{"compound": "Pd3PtSn8 intermetallic", "space_group": "No. 221", "method": "r²SCAN", "energy of mixing from PtSn2 and PdSn2 in the Fm-3m structure [meV/atom]": 2.854}
{"compound": "KRbC2O2", "space_group": "No. 63", "method": "r²SCAN", "remark": "doubtful: the cell and its end members may not have kept one structure", "energy of mixing from KCO and RbCO in the I4/mmm structure [meV/atom]": 6.758}
{"compound": "Ir5Rh4 intermetallic", "space_group": "No. 71", "system": "(001) surface, 22.8 Å thick", "method": "r²SCAN", "surface energy [J/m2]": 3.1}
{"compound": "RbSb", "space_group": "P212121", "method": "HSE06", "volume [Å³/atom]": 44, "experiment": "volume 42.17 Å³/atom (diffraction)"}
{"compound": "Mg2LaSi2 (magnesium lanthanum silicide)", "space_group": "No. 139", "system": "V_Mg^0 center, periodic cell with 25 atoms", "method": "r²SCAN", "mean outward shift of the defect site's first shell of neighbours [Å]": -0.042, "largest shift of a host atom [Å]": 0.122}
{"compound": "Sr3MgO (strontium magnesium oxide)", "space_group": "No. 221", "method": "v2-sregTM", "density of states within about 0.4 eV of the Fermi level [states/eV per atom]": 0.717}
{"compound": "LaYRuCu intermetallic", "space_group": "No. 216", "system": "(110) surface, 7.3 Å thick", "method": "PBEsol", "surface energy [J/m2]": 1.1}
{"compound": "filled skutterudite Ru4ThP12", "system": "P_Ru^0 center, 34-atom simulation cell, with respect to the elemental phases", "method": "PBEsol", "formation energy [eV]": 4.5}
{"compound": "WMo8Pt3", "space_group": "P2/m", "method": "v2-sregTM", "density of states within about 0.4 eV of the Fermi level [states/eV per atom]": 0.844}
{"compound": "FeTi2O5", "space_group": "Cmcm", "system": "neutral O interstitial, 48-atom cell", "method": "PBEsol0", "theoretical gap between filled and empty levels [eV]": 1.367, "net spin moment of the cell [μB]": 26, "largest spin moment on one atom [μB]": 4.090}
{"compound": "In8Te2Se3S3", "system": "In_Se^0 center (site 2 of 3) in a sheet, periodic cell with 32 atoms", "method": "r²SCAN", "height between the outermost atoms [Å]": 6.640, "mean outward shift of the defect site's first shell of neighbours [Å]": -0.274, "largest shift of a host atom [Å]": 0.534}
{"compound": "Au4Ag3 intermetallic", "space_group": "No. 71", "system": "(110) surface, 11.7 Å thick", "method": "LDA", "density of states within about 0.2 eV of the Fermi level [states/eV per atom]": 0.283}
{"compound": "Li6UO6", "space_group": "R-3m", "system": "(10-11) surface, 15.5 Å film", "method": "PBEsol", "theoretical band gap [eV]": 2.2}
{"compound": "CaZnPH", "space_group": "R-3m", "method": "PBEsol", "lowest optical phonon at the zone centre (negative if imaginary) [cm⁻¹]": 96.00, "mean electronic relative permittivity": 8.883, "long-wavelength refractive index (mean over directions)": 2.981}
{"compound": "ScTiIr intermetallic", "space_group": "No. 157", "system": "V_Sc^0 center, 27-atom simulation cell, with respect to the elemental phases", "method": "PBEsol", "formation energy [eV]": 3.5}
{"compound": "Ag7Cu2", "space_group": "P-3m1", "method": "EAM (force field)", "volume [Å³/atom]": 16}
{"compound": "Fe3CoP4 (iron cobalt phosphide)", "space_group": "No. 6", "system": "V_P^0 center (site 3 of 4), periodic cell with 32 atoms", "method": "PBEsol+DMFT", "largest lasting moment of a d shell in the paramagnet [μB]": 1.340, "largest instantaneous moment of a d shell [μB]": 1.986}
{"compound": "Co10NiCu intermetallic", "space_group": "No. 156", "method": "LDA", "density of states within about 0.4 eV of the Fermi level [states/eV per atom]": 1.115, "spin polarisation near the Fermi level [%]": -31.08, "largest spin moment on one atom [μB]": 1.580}
{"compound": "Ti3Sn intermetallic", "system": "(110)-cut slab, ≈10-Å-thick layer", "method": "PBEsol", "work function [eV]": 4.6}
{"compound": "Ag3Te", "space_group": "I4/mmm", "system": "(100) surface, 8.5 Å film", "method": "EV93", "density of states within about 0.2 eV of the Fermi level [states/eV per atom]": 0.093}
{"compound": "KNaPdSe2", "space_group": "Cmc21", "system": "(110) surface, 10.7 Å film", "method": "r²SCAN", "remark": "doubtful: it includes the strain energy of another functional's geometry", "surface energy [J/m2]": 0.8}
{"compound": "Rh5Ge3", "system": "(100) film, about 14 Å thick, with Pt for the outermost Rh", "method": "r²SCAN", "work function [eV]": 4.9}
{"compound": "SrRhGa intermetallic", "space_group": "No. 129", "system": "(100) surface, 17.4 Å thick", "method": "PBEsol", "theoretical band gap [eV]": 0.0}
{"compound": "Zr4AuAs (zirconium gold arsenide)", "space_group": "No. 124", "system": "Ti_Zr center, 1 out of 16", "method": "PBEsol", "substitution energy [eV]": 0.5}
{"compound": "alpha-zirconium diiodide", "method": "HSE06+D3", "theoretical smallest direct gap [eV]": 0.774, "experiment": "band gap 0.1 eV (α (β-MoTe2 type), approximate, electrical)"}
{"compound": "Sr2PdGe2", "space_group": "C2/m", "method": "PBEsol", "volume [Å³/atom]": 25}
{"compound": "Ca2Pt3CuAs4 (calcium platinum copper arsenide)", "space_group": "No. 21", "system": "Si_As center (site 2 of 3), 1 out of 12", "method": "PBEsol", "substitution energy [eV]": -0.5}
{"compound": "(010) Sr2N2Cl surface", "space_group": "No. 15", "system": "8.1 Å thick", "method": "PBEsol", "surface energy [J/m2]": 0.7}
{"compound": "Ca2Mg2Cu intermetallic", "system": "(11-20)-cut slab, ca. 8 Å thick, in the ordered crystal's own setting, outermost Ca sites occupied by Sr", "method": "HSE06", "density of states within about 0.2 eV of the Fermi level [states/eV per atom]": 0.711}
{"compound": "CaMnF6 (calcium manganese fluoride)", "space_group": "No. 12", "method": "r²SCAN", "volume [Å³/atom]": 15}
{"compound": "VNi8", "space_group": "I4/mmm", "system": "(110) surface, 10.4 Å film", "method": "PBEsol", "work function [eV]": 4.9}
{"compound": "PtAl3 intermetallic", "space_group": "No. 62", "system": "(100) surface, 10.2 Å thick", "method": "r²SCAN", "theoretical band gap [eV]": 0.0}